Computed values

hexagonal close-packed Ni (10$\bar{1}$0), 16.9 Å slab
functional: r²SCAN
net moment: 0.7 μB per atom

MnCdBrCl$_{3}$, isolated sheet
functional: WC
net moment: 0.8 μB per atom

bcc Fe (space group Im-3m), (001) surface, 8.5 Å film
functional: LDA
net moment: 2.5 μB per atom

cubic ZnCoFeCr (110) (space group F$\bar{4}$3m), 4.1 Å slab
functional: LDA
net moment: 1.5 μB per atom

Mn2V2O7 (space group C2/m), (110) surface, 5.0 Å film
functional: GGA-PBEsol
net moment: 0.9 μB per atom

monoclinic CuCo$_{2}$ (space group P2/m)
functional: r2SCAN+rVV10
net moment: 1.2 μB per atom

orthorhombic NiFe$_{3}$B$_{2}$ (space group Fmm2)
functional: LDA
net moment: 0.7 μB per atom

rhombohedral GeCrTe$_{3}$ (space group R$\bar{3}$)
functional: r2SCAN+rVV10
net moment: 0.6 μB per atom
experiment: net moment = 0.6 μB/atom (roughly, at 2 K, by SQUID magnetometry, on a single crystal)

orthorhombic CrTiO$_{4}$ (100) (space group Cmmm), 12.7 Å slab
functional: GGA-PBEsol
net moment: 0.3 μB per atom

monoclinic CrMoSiGe (001) (space group P2$_{1}$), 9.7 Å slab
functional: GGA-PBE
net moment: 0.3 μB per atom